Simulation summary

Formula & Symmetry & Case & Functional & Remark & Result & experiment \\
\hline
Mg$_6$CdZnO$_8$ & P2/m, no. 10 & under biaxial strain of +1% in the (010) plane & PET-MAD-S 1.6 (machine-learned potential) & - & energy relative to the unstrained cell 2.200 meV/atom; mean in-plane stress, positive in tension 3.468 GPa & - \\
cubic zinc sulfide & - & - & PBE0 & - & calculated smallest direct gap 4.159 eV & band gap 3.6 eV (sphalerite) \\
Li$_2$Ag$_4$O$_3$ & P$\bar{3}$m1, no. 164 & under 8 GPa pressure & rSCAN & - & density of states within about 0.2 eV of the Fermi level 0.430 states/eV per atom & - \\
In2GaPAs2 & Imm2 & +1.5% biaxial strain in the (100) plane & MACE-MPA-0 (machine-learned potential) & without LO-TO splitting & highest zone-center phonon 301 cm⁻¹ & - \\
barium magnesium fluoride & R$\bar{3}$m, no. 166 & - & PBEsol & - & volume 14.7 Å³ per atom & BaMgF4 (Cmc21): volume 14.50 Å³/atom (200 K, diffraction) \\
hcp technetium & P6$_3$/mmc, no. 194 & -1.2% [1$\bar{1}$00] uniaxial strain & PBEsol & - & mean transverse strain 0.388 % & - \\
Sb2O5 & Cmcm & - & rev-vdW-DF2 & - & volume 14.8 Å³ per atom & Sb2O5 (C2/c): volume 11.37 Å³/atom (diffraction) \\
lonsdaleite (carbon) & - & under 2 GPa pressure & LDA & - & volume 5.6 Å³ per atom & C (P63/mmc) at ambient pressure: volume 5.66 Å³/atom (diffraction) \\
GeSi$_3$ & Pm, no. 6 & under biaxial strain of -4.5% in the (001) plane & MACE-MPA-0 (machine-learned potential) & - & volume 19.7 Å³ per atom & - \\
cubic perovskite BaFeO$_3$ & - & under biaxial strain of +1% in the (001) plane & HSE06 & - & largest spin moment on one atom 3.733 μB & - \\
VSSe & P$\bar{6}$m2, no. 187 & - & PBE+D3(BJ) & - & magnetic moment 0.25 μB per atom & - \\
Al$_4$Se$_3$S & P3m1, no. 156 & - & PBE0@PBE & - & calculated smallest direct gap 3.750 eV & - \\
Sr2ZrO4 & Pbam & +1% biaxial strain in the (010) plane & PBE & - & calculated band gap 3.46 eV & - \\
Mn3SnC & Pm-3m & - & MACE-MPA-0 (machine-learned potential) & - & volume 12.4 Å³ per atom & - \\
Ca2TiZrO6 & P4/mmm & at 4 GPa & PBEsol & doubtful & hole mass (harmonic mean over directions) 1.262 m_e & - \\
CsAg$_3$O$_2$ & P$\bar{3}$m1, no. 164 & - & PBE & - & lattice constant a 5.801 Å; lattice constant c 5.705 Å; density 4.879 g/cm³; mean distance to the nearest neighbour 2.360 Å; shortest distance from Cs to its first shell of neighbours 3.713 Å; longest distance from Cs to its first shell of neighbours 4.068 Å & - \\
Ge$_2$Y$_2$Te$_5$ & P$\bar{3}$m1, no. 164 & under biaxial strain of +0.75% in the (0001) plane & rVV10 & - & lowest optical phonon at the zone centre (negative if imaginary) -51.44 cm⁻¹ & - \\
anatase TiO2 & I41/amd & +1.5% biaxial strain in the (001) plane, other dimensions held & CHGNet 0.3.0 (machine-learned potential) & - & energy relative to the unstrained cell 6.435 meV/atom; mean in-plane stress, positive in tension 6.180 GPa & - \\
Sc$_3$AlN & Pm$\bar{3}$m, no. 221 & - & LDA & - & density of states within about 0.2 eV of the Fermi level 0.437 states/eV per atom; shear modulus (Hill average) 96.61 GPa; Young's modulus (Hill average) 230.4 GPa; elastic constant C11 263.6 GPa; elastic constant C12 55.53 GPa; elastic constant C44 91.96 GPa & Young's modulus 249 GPa (cubic) \\
Ti3SnO8 & R-3 & - & PBEsol & - & electron effective mass 1.58 electron masses & - \\
W$_2$S$_3$Se & P$\bar{3}$m1, no. 164 & under biaxial strain of +2.4% in the (0001) plane & SevenNet-0+D3(BJ) (machine-learned potential) & - & lowest optical phonon at the zone centre (negative if imaginary) 13.63 cm⁻¹ & - \\
In$_5$GaP$_6$ & P$\bar{4}$m2, no. 115 & +2% [001] uniaxial strain & vdW-DF-cx & - & volume 25.4 Å³ per atom & - \\
Sb$_2$S$_2$Te & I4/mmm, no. 139 & under 2 GPa pressure & r2SCAN & - & volume 24.7 Å³ per atom & - \\
CdS & P63mc & - & PBEsol & - & lattice constant a 4.126 Å; lattice constant c 26.92 Å; density 4.836 g/cm³; mean distance to the nearest neighbour 2.525 Å; shortest distance from Cd to its first shell of neighbours 2.524 Å; longest distance from Cd to its first shell of neighbours 2.527 Å & CdS (wurtzite, zincblende): density 4.82 g/cm³ (300 K) \\